Formula, Symmetry, System, Functional, Remark, Result, observed
rhombohedral VZr4C5, "R-3m, rhombohedral", -0.75% biaxial strain in the (0001) plane, GGA-PBEsol, -, N(E) within ~0.2 eV of E_F 0.301 states/eV per atom; strain energy E_s 2.224 meV/atom; half-trace of the in-plane stress tensor (compression negative) -3.928 GPa, -
cubic AlNiCu2, "F-43m, cubic", on the lattice of Cu2NiSn, WC, -, N(E) within ~0.2 eV of E_F 0.451 states/eV per atom; mean Fermi velocity ⟨v_F⟩ 7.596 10⁵ m/s; max. atomic spin moment m_s 0.000 Bohr magnetons, -
monoclinic BiTaLi2N4, "C2/m, monoclinic", -, GGA-PBE, doubtful, N(E) within ~0.2 eV of E_F 0.221 states/eV per atom, -
monoclinic Co4Fe, "C2/m, monoclinic", -, SCAN, -, N(E) within ~0.2 eV of E_F 0.599 states/eV per atom; spin polarization near the Fermi level -57.28 %; max. atomic spin moment m_s 2.762 Bohr magnetons, -
tetragonal NiFeN, "P4/mmm, tetragonal", +0.5% biaxial strain in the (001) plane, GGA-PBE, -, N(E) within ~0.2 eV of E_F 0.751 states/eV per atom; mean Fermi velocity ⟨v_F⟩ 2.634 10⁵ m/s; spin polarization near the Fermi level -11.55 %; max. atomic spin moment m_s 2.282 Bohr magnetons; strain energy E_s 0.414 meV/atom; half-trace of the in-plane stress tensor (compression negative) 2.112 GPa, -
trigonal VHf2CN2, "P3m1, trigonal", on the lattice of Ti2VCN2, GGA-PBEsol, -, N(E) within ~0.2 eV of E_F 0.340 states/eV per atom, -
rock-salt TiN, "Fm-3m, cubic", -, GGA-PBE, -, N(E) within ~0.2 eV of E_F 0.427 states/eV per atom; mean Fermi velocity ⟨v_F⟩ 6.993 10⁵ m/s; G_Hill 186.8 GPa; VRH Young's modulus 457.8 GPa; C11 578.9 GPa; C12 127.5 GPa, "shear modulus 176.2 GPa, Young's modulus 440 GPa, C11 631 GPa (cubic), C12 171 GPa (cubic)"
tetragonal RbN2, "I4/mmm, tetragonal", +0.75% biaxial strain in the (100) plane, GGA-PBEsol, -, N(E) within ~0.2 eV of E_F 0.649 states/eV per atom; mean Fermi velocity ⟨v_F⟩ 3.360 10⁵ m/s; strain energy E_s 0.263 meV/atom; half-trace of the in-plane stress tensor (compression negative) 0.324 GPa, -
rhombohedral AlNi2PtCu4, "R-3m, rhombohedral", -, DFT-LDA, -, N(E) within ~0.2 eV of E_F 0.508 states/eV per atom, -
Pd2InAl3, Fmm2, "+2% biaxial strain in the (100) plane, other dimensions held", GGA-PBEsol, -, N(E) within ~0.2 eV of E_F 0.412 states/eV per atom; half-trace of the in-plane stress tensor (compression negative) 4.527 GPa, -
tetragonal AgInTe2, "P-42_1m, tetragonal", "+4.5% biaxial strain in the (100) plane, other dimensions held", GGA-PBE, doubtful, N(E) within ~0.2 eV of E_F 0.377 states/eV per atom, -
TiCrC, R3m, -, SCAN, -, N(E) within ~0.2 eV of E_F 0.779 states/eV per atom; mean Fermi velocity ⟨v_F⟩ 2.517 10⁵ m/s, -
Ag2MnSnS4, I-42m, -, GGA-PBE, doubtful, N(E) within ~0.2 eV of E_F 0.074 states/eV per atom; spin polarization near the Fermi level 19.87 %, -
cubic SrRuO3, Pm-3m, at 5 GPa, DFT-LDA, -, N(E) within ~0.2 eV of E_F 0.942 states/eV per atom; spin polarization near the Fermi level 4.66 %; max. atomic spin moment m_s 0.258 Bohr magnetons, "SrRuO3 (Pnma) at ambient pressure: ordered moment 1.4 μB (for Ru, neutron powder diffraction)"
orthorhombic Ti3TaSi3Ge, "Pmm2, orthorhombic", +1.2% biaxial strain in the (001) plane, GGA-PBEsol, -, N(E) within ~0.2 eV of E_F 0.613 states/eV per atom; strain energy E_s 1.987 meV/atom; half-trace of the in-plane stress tensor (compression negative) 1.829 GPa, -
PtCu5, P-3m1, -, revPBE, -, N(E) within ~0.2 eV of E_F 0.329 states/eV per atom, -